Computed values

Task: estimate the LDA result for YNbO4 (space group P-4m2) (remark: doubtful: it includes the strain energy of another functional's geometry).
Answer: formation energy -3.41 eV per atom

Q: What does GGA-PBE give for Al1 Fe1 La2 O6 (space group P4/mmm) (remark: doubtful: it includes the strain energy of another functional's geometry)?
A: The formation energy is -2.87 eV per atom.

Q: What does MS2 give for S2 Se2 Ta1 W1 (space group C2/m) (remark: doubtful: it includes the strain energy of another functional's geometry)?
A: The formation energy is -0.65 eV per atom.

Task: estimate the GGA-PBE result for As2 Mo1 V1 (space group P3m1).
Answer: formation energy -0.34 eV per atom

Task: estimate the LDA result for Co3O4 (space group Fd-3m) (remark: doubtful: it includes the strain energy of another functional's geometry).
Answer: formation energy -1.31 eV per atom
In the lab, it shows a formation enthalpy of -892 kJ/mol (298 K, thermochemical tables).

Task: estimate the SevenNet-l3i5 (machine-learned potential) result for ordered Na0.6K0.4F (space group R-3m).
Answer: formation energy -2.74 eV per atom

Task: estimate the PET-OMAD-S (machine-learned potential) result for Si2 Sn1 (space group P-3m1).
Answer: formation energy 0.16 eV per atom

Task: estimate the revPBE result for Ge1 O6 Sn1 Zn2 (space group R3) (remark: doubtful: it includes the strain energy of another functional's geometry).
Answer: formation energy -1.33 eV per atom

Task: estimate the r²SCAN result for Hf1 O6 Pb1 Sr2 (space group Amm2).
Answer: formation energy -2.78 eV per atom

Task: estimate the WC result for TaNbCo6 (space group P-6m2) (remark: doubtful: it includes the strain energy of another functional's geometry).
Answer: formation energy -0.23 eV per atom

Q: What does LDA give for WMo2N3 (space group P-6m2) (remark: doubtful: it includes the strain energy of another functional's geometry)?
A: The formation energy is -1.00 eV per atom.

Task: estimate the GGA-PBE result for Cs2ScTa2O8 (space group P4/mmm).
Answer: formation energy -2.33 eV per atom

Task: estimate the GGA-PBEsol result for CaCo2ZrO6 (space group P4/mmm).
Answer: formation energy -1.99 eV per atom

Task: estimate the r²SCAN result for Au3 Ga1 (space group Pm-3m).
Answer: formation energy -0.02 eV per atom

Task: estimate the GGA-PBE result for wurtz-stannite AgCd2GaS4 (remark: doubtful: it includes the strain energy of another functional's geometry).
Answer: formation energy -0.57 eV per atom

Task: estimate the GGA-PBEsol result for Cr1 Hf1 N2 (space group P-6) (remark: not the ground state; doubtful).
Answer: formation energy -1.09 eV per atom